First-principles data

compound	space group	functional	result	expt.
C6H13O3PSe	Cc	r²SCAN+rVV10	me* 3.00 mₑ	-
CaNiO₃	R3̄c	r²SCAN+U	product of resistivity and electron mean free path along the least favourable axis 67.6 ×10⁻¹⁶ Ω m²; current spin polarization 100 %	-
AgCrUS₄	Imma	DFT-r2SCAN	volume per atom 21.9 Å3/atom	-
TaAl₂	Pnma	DFT-r2SCAN	volume per atom 16.0 Å3/atom	-
Na₃ThF₇	Cm	DFT-r2SCAN	r2SCAN band gap before spin-orbit correction 6.69 eV	-
RbBiMnCl₆	P3̄1c	DFT-HSE06	max. abs. magnetic moment per Mn atom (within atomic spheres) 4.51 μ_B	-
Zr₆RhPt	R3̄	DFT-r2SCAN	lightness in the CIE L*a*b* color space 86; color coordinate a* -4; color parameter b* 4; metric chroma C*ab 6	-
V₆Mo₂Mn	C2/m	DFT-r2SCAN	V 3d partial density of states at the Fermi level per eV per V atom 0.91; Mo 4d partial density of states at the Fermi level per eV per Mo atom 0.39; Mn 3d partial density of states at the Fermi level per eV per Mn atom 0.52	-
RbLaZnS₃	Cmcm	r²SCAN+rVV10	Rb 4p orbital occupancy per atom 6.0; rubidium 4p band centre (filled states only, valence band top at zero) -9.72 eV; La 5d orbital occupancy per atom 1.8; La 4f orbital occupancy per atom 0.2; lanthanum 4f band centre (filled states only, valence band top at zero) -0.72 eV; Zn 3d orbital occupancy per atom 10	-
MgInAlS4	Imma	r²SCAN shifted to the HSE06 gap	computed absorption onset energy minus bandgap 0.59 eV; direct absorption onset at α = 10 μm⁻¹ 4.07 eV; α_dir(589 nm) 0.00 per μm; theoretical maximum power conversion efficiency of a 0.5 μm thick solar cell from direct absorption 8.2 %	-
C6Br2F4	P21/c	r²SCAN+rVV10	volume per atom 15.1 Å3/atom	volume 15.88 Å³/atom (120 K, diffraction)
BeCdGe2As4	I-4	DFT-r2SCAN	band gap pressure coefficient 21.8 meV/GPa; computed ∂Eg/∂(ln V) -1.48 eV; computed slope of the minimum direct gap vs. ln(V/V0) -4.44 eV; bulk modulus (K) 68.1 GPa	-